Simulation summary

r2SCAN run on Na2CaHg3Tl3 (P63/mcm) finished: enthalpy of formation = -0.27 eV/atom
r2SCAN run on RhO2 (P42/mnm) finished: enthalpy of formation = -0.96 eV/atom [expt.: formation enthalpy = -245 kJ/mol (extrapolated from measurements at 850 to 1,050 K, at 298 K, from a solid-state electrochemical cell's emf)]
HSE06 run on layered LiCrO2 (R-3m) finished: enthalpy of formation = -2.34 eV/atom
r2SCAN run on Mn2NiGe (P4/mmm) finished: enthalpy of formation = -0.23 eV/atom
r2SCAN run on Pa2V (P6/mmm) finished: enthalpy of formation = 0.11 eV/atom
r2SCAN run on Mg12Ni2Sn3 (I4/mmm) finished: enthalpy of formation = -0.12 eV/atom
r2SCAN run on Sr2MnGaO6 (Fm-3m) finished: enthalpy of formation = -2.42 eV/atom
r²SCAN+rVV10 run on Sr3PF3 (Pm-3m) finished: enthalpy of formation = -2.83 eV/atom